Calculated properties

Q: What does MACE-MPA-0+D3(BJ) (machine-learned potential) give for PbSc2SnO6 [R3]?
A: The volume is 13 Å³/atom.

Q: What does rev-vdW-DF2 give for 2H-WS₂ (uniaxial [11-20] strain of +2%)?
A: The volume is 18 Å³/atom.
In experiments on unstrained WS2 (P63/mmc), the volume is 17.68 Å³/atom (diffraction).

Q: What does r²SCAN give for YInO₃ [Cm]?
A: The volume is 13 Å³/atom.
Experiment gives YInO3 (P63cm) a volume of 13.86 Å³/atom (diffraction).

Q: What does PET-OMAD-S (machine-learned potential) give for Sc₃IrGa₂AlGe₂ [Amm2]?
A: The volume is 17 Å³/atom.

Q: What does GGA-PBEsol give for ThCdNAs [R-3m] (uniaxial [11-20] strain of -1.5%)?
A: The volume is 20 Å³/atom.

Task: estimate the vdW-DF2 result for ordered Ga₀.₆In₀.₄Bi [I-4m2].
Answer: volume 40 Å³/atom

Q: What does LDA give for MoNiAl₂ [Fm-3m] (biaxially strained by +1% in the (001) plane)?
A: The volume is 13 Å³/atom.

Task: estimate the PET-OMat-S (machine-learned potential) result for GaAlBSb₃ [Cm].
Answer: volume 26 Å³/atom

Q: What does HSE give for NiGe [P2₁3]?
A: The volume is 13 Å³/atom.
Experimentally, NiGe (Pnma) has a volume of 13.40 Å³/atom (diffraction).

Task: estimate the GFN1-xTB (tight binding) result for ordered Sn₀.₁₂₅Ge₀.₇₅Si₀.₁₂₅ [P3m1].
Answer: volume 25 Å³/atom

Q: What does TM give for L12 TaRh₃ [Pm-3m] (uniaxial [001] strain of -1.2%)?
A: The volume is 14 Å³/atom.
In the lab, unstrained TaRh3 (Pm-3m) shows a volume of 14.38 Å³/atom (diffraction).

Q: What does SevenNet-0 (machine-learned potential) give for Cs₂ThSnS₄ [P2/m]?
A: The volume is 33 Å³/atom.

Q: What does GGA-PBEsol give for ZrPt₂ [Immm]?
A: The volume is 17 Å³/atom.

Task: estimate the HSE result for BaSrNF [R3m].
Answer: volume 21 Å³/atom

Task: estimate the HSE result for Zn2Sn2Sb3P [C2].
Answer: volume 29 Å³/atom

Q: What does r²SCAN give for InGaAlSb₃ [Cc]?
A: The volume is 31 Å³/atom.

Task: estimate the r²SCAN result for MnAuGa [P6₃/mmc].
Answer: volume 16 Å³/atom

Task: estimate the r²SCAN result for VZn₂Ga [C2/m].
Answer: volume 14 Å³/atom

Q: What does PET-OMat-S (machine-learned potential) give for TiNi₃ [Fmmm]?
A: The volume is 12 Å³/atom.
In experiments on TiNi3 (P63/mmc), the volume is 11.67 Å³/atom (diffraction).

Q: What does HSE give for VCr₃ [Immm]?
A: The volume is 11 Å³/atom.

Task: estimate the GGA-PBEsol result for ordered Mg₀.₆Zn₀.₄S₀.₆Se₀.₄ [R3m] (uniaxial [1-100] strain of -1.5%).
Answer: volume 22 Å³/atom

Q: What does r²SCAN give for Al₃SbSe₂ [Immm] (at a pressure of 0.5 GPa)?
A: The volume is 21 Å³/atom.

Q: What does HSE give for Sr₂MnSO₆ [Fm-3m] (remark: not the ground state)?
A: The volume is 11 Å³/atom.

Task: estimate the SevenNet-0 (machine-learned potential) result for NaAgPtF₆ [P312].
Answer: volume 15 Å³/atom